With PBE, we obtain for a neutral Ta-on-Cu antisite in Ta2CuAl (Pmmm) (32-atom cell) an electronic DOS in a window of about ±0.4 eV centered on the Fermi energy of 0.559 states/eV per atom.

Calculations on Hf3Ru3As2P (P3) with PBEsol yield a lattice parameter along the a axis of 6.448 Å and a unit-cell parameter c of 3.866 Å.

With LDA, we obtain for the (11-20) facet of Pb2SSe (R-3m) (4.2-Å-thick slab) an ionization energy of 5.03 eV.

With WC, we obtain for the (0 0 1) facet of TiO2 (Pnma) (4.5-Å-thick slab) a conduction band minimum below the vacuum level of 3.99 eV. Experiment gives TiO2 (phase not stated) an electron affinity of 4 eV.

With PBE, we obtain for a neutral O self-interstitial (O_{i}) in Nb2CO (P-6m2) (36 atoms per supercell) a greatest distance moved by any host atom of 0.243 Å.

With r²SCAN, we obtain for a neutral vacancy on the Ti sublattice (V_{Ti}) in TiH (Fm-3m) (54 atoms per supercell) an electronic DOS in a window of about ±0.4 eV centered on the Fermi energy of 0.757 states/eV per atom.

With PBEsol, we obtain for the (1 1 0) facet of WSiO4 (I4_1md) (8.7-Å-thick slab) a surface formation energy of 0.63 J m-2.

Calculations on PbSi2Ge3 (I-4m2) with PBEsol yield an electronic DOS in a window of about ±0.4 eV centered on the Fermi energy of 0.113 states/eV per atom.

Calculations on a sheet of Hf3ZrSe6S2 with PBEsol (remark: doubtful: it includes the strain energy of another functional's geometry) yield a formation energy per atom of -1.38 eV per atom.

With SevenNet-0 (machine-learned potential), we obtain for the (1 1 0) facet of B2 MgSc (12.6-Å-thick slab) a surface formation energy of 0.85 J m-2.

Calculations on NiCu2Al (P2/m) (ε_biaxial = +3.6%, strain plane (010) in the ordered-cell basis) with PBEsol yield a lattice parameter along the a axis of 4.321 Å, a lattice parameter b of 2.608 Å and a unit-cell parameter c of 4.450 Å.

With PET-OMat-S (machine-learned potential), we obtain for a neutral H vacancy in AcH2 (Fm-3m) (48-atom cell, H-rich) an E_form of 1.27 eV.

With r2SCAN+rVV10, we obtain for δ′-NbN (P6_3/mmc) an electronic DOS in a window of about ±0.2 eV centered on the Fermi energy of 0.299 states/eV per atom and a ⟨v_F⟩ of 4.238 10⁵ m/s.

With PBE, we obtain for a Bi atom occupying a Si lattice site (Bi_{Si}) (next to 1 Mo, 2 Nb, 9 Si and 2 Ti) in TiNb2MoSi8 (C222) (12.5% Bi-doped) an electronic DOS in a window of about ±0.4 eV centered on the Fermi energy of 0.382 states/eV per atom.

Calculations on the (11-20) surface of Ti2CO (R-3m) (7.5 Å film) with PBEsol yield a workfunction of 3.26 eV.

Calculations on In3AlSb2P2 (Pmm2) with MACE-MPA-0 (machine-learned potential) yield a formation energy per atom of -0.18 eV per atom.

With PET-OMat-S+D3(BJ) (machine-learned potential), we obtain for Sn2Si3C4Ge (P1) a bulk modulus of 145 GPa.

Calculations on the (11-20) facet of LaYAl6 (P-6m2) (6.4-Å-thick slab) with PBEsol yield an electronic DOS in a window of about ±0.2 eV centered on the Fermi energy of 0.751 states/eV per atom.

With PBE, we obtain for Li2TaNbO6 (R-3) a c13 of 96.97 GPa, a c33 of 276.4 GPa, a c44 of 110.8 GPa, a VRH Poisson's ratio of 0.219, a longitudinal sound speed in the polycrystalline material of 6.819 km/s and a transverse sound velocity v_t of the polycrystalline aggregate of 4.092 km/s.

Calculations on N substituting for O in Li2PdO2 (Immm) (1 in 18) with PBE yield a total magnetic moment per cell of 1 μB and a maximum local spin moment of 0.368 μB.

Calculations on the (110) surface of LaSO (Cmce) (8.1 Å film) with LDA yield an ionization energy of 3.67 eV.

With rev-vdW-DF2, we obtain for the (1 1 1) facet of fluorite-type NiSi2 (9.3-Å-thick slab) a workfunction of 4.75 eV. In experiments on NiSi2 (Fm-3m), the work function is 5.03 eV.

Calculations on antifluorite K2Se (Fm-3m) with r²SCAN yield a bulk modulus of 18 GPa.

Calculations on the (010) surface of Al6P2As3Sb (Cm) (12.1 Å film) with PBEsol yield an ionization energy of 5.26 eV.

Calculations on a neutral Te self-interstitial (Te_{i}) in CdZnTe2 (R3m) (28-atom supercell, referenced to the pure elements) with MACE-MPA-0+D3(BJ) (machine-learned potential) yield an E_form of 1.68 eV.

With MACE-MPA-0 (machine-learned potential), we obtain for Sr2FeO3Cl (P4/nmm) (remark: not the ground state) a volume per atom of 16.5 A^3/atom. When it is measured, the volume is 15.72 Å³/atom (diffraction).

With HSE06@PBE, we obtain for KInS2 (I-42d) a calculated energy band gap of 2.90 eV.

With PBE0@PBE, we obtain for the (11-20) surface of RbKCl2 (R-3m) (11.3 Å film) a calculated energy band gap of 6.32 eV.

With r2SCAN0, we obtain for high-temperature BaSiO3 a calculated energy band gap of 7.56 eV.

With PBE, we obtain for the (010) surface of LiAg3Br4 (C2/m) (8.2 Å film) a surface formation energy of 0.01 J m-2.

With r2SCAN+D3(BJ)-ATM, we obtain for Ga6Sb4AsP (Cm) a directionally averaged hole effective mass (harmonic mean) of 0.080 m₀.

With PBE, we obtain for a (10-10) film of SiO2 (ca. 7 Å thick, outermost oxygen exchanged for selenium) an ionization energy of 6.08 eV.